HSE06 predicts that RbK2BiCl6 [R3] has a calculated minimum direct band gap of 5.22 eV, a calculated energy gap including spin-orbit interaction of 4.01 eV and a calculated minimum direct band gap with spin-orbit coupling of 4.03 eV.
HSE06 gives RbLiReCl6 [P-31c] a calculated minimum direct band gap of 3.12 eV.
HSE06 gives NaLiMnCl6 [P312] a calculated minimum direct band gap of 2.27 eV.
HSE06 gives cubic inverse perovskite Sr3SiO a calculated minimum direct band gap of 0.25 eV, a calculated energy gap including spin-orbit interaction of 0.23 eV and a calculated minimum direct band gap with spin-orbit coupling of 0.23 eV. As measured, Sr3SiO (Pnma) has an optical gap of 0.84 eV (from a Tauc plot for a direct gap, at room temperature, by diffuse reflectance, on a pressed powder).